| formula | space group | case | method | remark | result | measured |
|---|---|---|---|---|---|---|
| PbF4 | #217 | at 2 GPa | HSE06+D3(BJ) | - | mean atomic volume 13 Å³ per atom | PbF4 (I4/mmm) at ambient pressure: volume = 14.48 Å³/atom (diffraction) |
| CuCN2 | #194 | - | r2SCAN-L | - | DOS within ~0.2 eV of EF 0.716 states/eV per atom | - |
| CoPt2Ni | #123 | - | r²SCAN | - | magnetization M 0.9 Bohr magnetons per atom | - |
| Ce2N2Cl5 | #65 | - | MACE-MPA-0 (machine-learned potential) | - | mean atomic volume 30 Å³ per atom | - |
| ordered Mg0.2Cd0.4Zn0.4O | #21 | - | TPSS | doubtful | harmonic mean of the directional hole effective masses 1.664 mₑ | - |
| ZnAl2HfN4 | #121 | - | optPBE-vdW | - | mean atomic volume 12 Å³ per atom | - |
| Fe3Co2Ni7 | C2 | +2% biaxial strain in the (001) plane, other dimensions held | GGA-PBEsol | - | DOS within ~0.4 eV of EF 0.862 states/eV per atom; spin polarization near EF -53.55 %; highest spin moment of any atom 2.810 μ_B; energy difference ΔE with respect to the unstrained lattice 13.38 meV per atom; ⟨σ∥⟩ (tension positive) 9.530 GPa | - |
| Fe5GaIn2 | P4/mmm | - | GGA-PBEsol | - | mean atomic volume 14 Å³ per atom | - |
| ordered MnSi0.5Ge0.5 | #4 | (001) in-plane biaxial strain of +1.6% | DFT-LDA | - | DOS within ~0.2 eV of EF 0.827 states/eV per atom; spin polarization near EF -30.53 %; highest spin moment of any atom 1.001 μ_B | - |
| C6Al2Cl10N2S4 | P-1 | +2% uniaxial strain along [001], other dimensions held | DFT-LDA | doubtful | conduction-band effective mass 2.37 mₑ | - |
| PtB2SiO6 | #148 | - | AM05+SOC | - | DOS within ~0.2 eV of EF 0.952 states/eV per atom | - |
| CrMnAl2 | #123 | - | HSEsol | doubtful | mean atomic volume 15 Å³ per atom | - |
| B4SbAs3 | P-43m | - | GFN1-xTB (tight binding) | - | B0 146 GPa | - |
| Gd5Ga2P | #38 | - | PBE+U | - | lattice parameter a 6.432 Å; cell length b 15.05 Å; c 8.622 Å | - |
| Mg2Sn5S5Se2 | #160 | - | PET-OMAD-S (machine-learned potential) | - | B0 60 GPa | - |
| HfTaVN3 | #156 | - | PET-OMAD-S (machine-learned potential) | - | E_f -1.4 eV/atom | - |
| VMo2TaSe8 | #156 | -1.5% axial strain in the [11-20] direction | PBEsol+SOC | - | magnetization M 0.1 Bohr magnetons per atom | - |
| MgV2ZrO6 | #146 | spin-unpolarized | WC | - | energy relative to the ferromagnetically initialized configuration 303.8 meV per V atom | - |
| WCo4Rh4 | #8 | (100) in-plane biaxial strain of +2% | GGA-PBEsol | - | lattice parameter a 11.12 Å; cell length b 3.705 Å; c 7.962 Å; crystal density 12.06 g/cm³; average nearest-neighbor distance ⟨dNN⟩ 2.560 Å; minimum distance from Rh to its nearest neighbors 2.547 Å | - |
| Ba6InBiSb | #174 | - | SevenNet-0 (machine-learned potential) | - | polycrystalline shear modulus in the Voigt-Reuss-Hill approximation 7.11 GPa; VRH Young's modulus 19.05 GPa; elastic modulus C11 30.51 GPa; elastic modulus C12 18.13 GPa; elastic modulus C13 15.52 GPa; elastic modulus C33 22.30 GPa | - |
| Sr2MgGa3 | #8 | - | r²SCAN | - | calculated band gap Eg 0.0 eV | - |
| MgCrO3 | #63 | - | SevenNet-0 (machine-learned potential) | - | mean atomic volume 14 Å³ per atom | - |
| Pb3Si4C3 | #160 | - | revTPSS | doubtful | DOS within ~0.2 eV of EF 0.253 states/eV per atom | - |
| ZnCdHg4Se2Te4 | C2 | - | DFT-LDA | doubtful: it includes the strain energy of another functional's geometry | E_f -0.1 eV/atom | - |
| TaNbPt14 | P-1 | - | vdW-DF-C09 | - | DOS within ~0.4 eV of EF 0.819 states/eV per atom | - |
| Nb3Hf3GeSi2 | #189 | - | PBEsol+DMFT | - | calculated band gap Eg 0.0 eV | - |
| CsPrS2 | #166 | - | PBEsol+SOC | - | DOS within ~0.2 eV of EF 1.847 states/eV per atom; highest spin moment of any atom 1.859 μ_B; maximum absolute site-resolved orbital moment m_orb 1.993 μ_B | - |
| 27H-SiC | P3m1 | +1% uniaxial strain along [11-20] | HSE | - | calculated band gap Eg 2.7 eV | unstrained SiC (phase not stated): band gap = 2.86 eV (298 K, one of two polymorphs) |
| Ti2MnRu3 | #123 | - | GGA-PBEsol | - | E_f -0.4 eV/atom | - |
| C16H8N2 | #2 | at 3 GPa | EV93 | - | harmonic mean of the directional hole effective masses 2.267 mₑ | - |
| CsCl-type InSe | - | - | GW (G₀W₀@PBEsol) | - | calculated band gap Eg 0.0 eV | InSe (phase not stated): band gap = 1.26 eV |
| Bi2S2Te | #139 | - | SevenNet-0 (machine-learned potential) | - | E_f -0.2 eV/atom | - |